Simulation summary

NbCo4Al (space group F-43m), +1.5% uniaxial strain along [001] / HSE06 / volume per atom 12 A^3/atom
3R-TaSe₂ (space group R3m), at 2 GPa / LDA / electronic DOS in a window of about ±0.2 eV centered on the Fermi energy 0.806 states/eV per atom / mean carrier speed at the Fermi energy 2.776 10⁵ m/s
Cs₂TaOCl₅ (space group I4mm) / HSE06 / formation energy from the elements -2.0 eV/atom
Sc₃BiSe₄Cl₄ (space group Cm) / r2SCAN+D3(BJ)-ATM / average electron effective mass 0.97 m₀
Rh₂Ni₃ (space group Immm), -1.5% biaxial strain in the (100) plane / PBEsol+DMFT / long-time d-shell moment in the paramagnet (maximum over sites) 0.244 μ_B / highest instantaneous on-site magnetic moment of the d electrons 1.260 μ_B / effective mass enhancement 1.628
BaCdH₂O₂At₂ (space group Cm) / PBEsol / volume per atom 24 A^3/atom
Ca3NSb (space group P63/mmc) / r2SCAN+D4+SOC / average electron effective mass 0.45 m₀
FrAsN₂ (space group Fd3̄m) / r2SCAN / mass density 7.861 g/cm³ / nearest-neighbor distance averaged over all atoms 2.181 Å / unit-cell parameter a 8.198 Å / average distance from the As site to its 4 nearest neighbors 1.775 Å
Ge₃Si₂C (space group P3m1), +0.8% biaxial strain in the (11-20) plane / SG4 / volume per atom 18 A^3/atom
SnSTe (space group P6₃mc), +2% uniaxial strain along [1-100], other dimensions held / r2SCAN+rVV10 / computed bandgap energy 0.0 eV
Ta₂Zr₂Ru (space group I4/mmm) / PBEsol / formation energy from the elements -0.1 eV/atom
Na₂TiCrS₄ (space group P2/m) / r2SCAN / unit-cell parameter a 6.273 Å / unit-cell parameter b 3.599 Å / length of lattice vector c 6.814 Å / mass density 3.107 g/cm³ / nearest-neighbor distance averaged over all atoms 2.554 Å / angle between the a and c axes of the conventional cell 107.8 deg
ordered In₀.₈Al₀.₂As₀.₄P₀.₆ (space group Imm2) / SOGGA / average electron effective mass 0.05 m₀
MoRu₂Co (space group P4/mmm) / PBEsol / product of resistivity and electron mean free path, averaged over directions 6.739 10⁻¹⁶ Ω m² / ρλ perpendicular to the c-axis 6.431 10⁻¹⁶ Ω m² / ρ × λ parallel to the c axis 7.452 10⁻¹⁶ Ω m² / Poisson's ratio (Hill) 0.272 / longitudinal acoustic velocity (polycrystalline average) 6.856 km/s / polycrystalline transverse sound velocity 3.835 km/s
CuHgTlTe₃ (space group Cm) / PET-OMAD-S (machine-learned potential) (remark: without LO-TO splitting) / highest optical phonon frequency at Γ 181 cm-1
Pb₇Sn₃ (space group C2/m), -2% biaxial strain in the (001) plane / PET-OMAD-S (machine-learned potential) / lowest optical phonon frequency at Γ (imaginary shown as negative) 26.33 cm-1
CrAs₂ (space group P6̄m2) / BEEF-vdW / C44 52.87 GPa / Poisson's ratio (Hill) 0.291 / longitudinal acoustic velocity (polycrystalline average) 4.863 km/s / polycrystalline transverse sound velocity 2.639 km/s / Debye temperature from elastic constants 336.5 K
Ti3WO8 (space group Immm) / MS-B86bl / electronic DOS in a window of about ±0.4 eV centered on the Fermi energy 0.400 states/eV per atom / spin polarization P close to the Fermi level 49.05 % / largest atomic spin magnetic moment 0.808 μ_B
RbCd₄P₂As (space group P4/mmm), on the lattice of RbMg4P2As / LDA (remark: doubtful: the gap is so narrow that the bands may be crossed or inverted) / computed minimum vertical band gap 0.144 eV
Mo3Mn (space group Cmmm) / r2SCAN+rVV10 / electronic DOS in a window of about ±0.2 eV centered on the Fermi energy 0.776 states/eV per atom / mean carrier speed at the Fermi energy 4.676 10⁵ m/s / spin polarization P close to the Fermi level -5.30 % / largest atomic spin magnetic moment 3.103 μ_B
TaZrCrRu (space group P4mm) / PBEsol / electronic DOS in a window of about ±0.2 eV centered on the Fermi energy 0.713 states/eV per atom / mean carrier speed at the Fermi energy 3.929 10⁵ m/s / spin polarization P close to the Fermi level -8.49 % / largest atomic spin magnetic moment 0.574 μ_B
SrMgAg₂AlIn (space group C2/m) / PBEsol / bulk modulus B 53 GPa
beta-cristobalite SiO2 (space group I-42d), +2% uniaxial strain along [110] / PET-MAD-S 1.6+D3(BJ) (machine-learned potential) / E(ε) − E(0) 1.356 meV per atom / uniaxial stress σ (positive in tension) 1.230 GPa
Ti6HfNb2In3 (space group Cmmm), +2.4% biaxial strain in the (001) plane, other dimensions held / TASK / electronic DOS in a window of about ±0.4 eV centered on the Fermi energy 0.995 states/eV per atom
Tl2ZrCl4Br2 (space group C2/m) / PBEsol / average electron effective mass 1.74 m₀
baddeleyite-type NbNO / r2SCAN / unit-cell parameter a 4.982 Å / unit-cell parameter b 5.039 Å / length of lattice vector c 5.196 Å / mass density 6.349 g/cm³ / nearest-neighbor distance averaged over all atoms 2.008 Å / angle between the a and c axes of the conventional cell 99.71 deg; vs experiment: a = 4.97, b = 5.033, c = 5.193 Å (298 K, X-ray diffraction, on the paper's own axes)
Ru₂CuAl (space group P4mm) / PBEsol / Debye temperature from elastic constants 477.8 K
PtNiSi₄ (space group R3̄m) / PET-OMat-S (machine-learned potential) (remark: without LO-TO splitting) / highest optical phonon frequency at Γ 361 cm-1
MoIrGe (space group F4̄3m) / HSE06 / electronic DOS in a window of about ±0.2 eV centered on the Fermi energy 0.700 states/eV per atom / mean carrier speed at the Fermi energy 4.028 10⁵ m/s / Voigt–Reuss–Hill shear modulus 67.51 GPa / VRH Young's modulus 184.5 GPa / C11 301.0 GPa / C12 195.5 GPa
WRh (space group Pmma), +2.4% biaxial strain in the (010) plane, other dimensions held / r2SCAN / computed bandgap energy 0.0 eV; vs experiment: unstrained WRh (phase not stated): band gap = 0 eV (a metal, no gap)
Ca2HfZrP4 (space group P2/m) / HSE06 / volume per atom 21 A^3/atom
TaRuFeZn (space group Imm2) / r2SCAN / total magnetic moment per atom 0.2 Bohr magnetons per atom